TlAlF₄ [C2/c]; DFT-PBEsol; volume 13.6 Å³/atom; vs lab value: TlAlF4 (P4/mmm): volume = 13.87 Å³/atom (diffraction)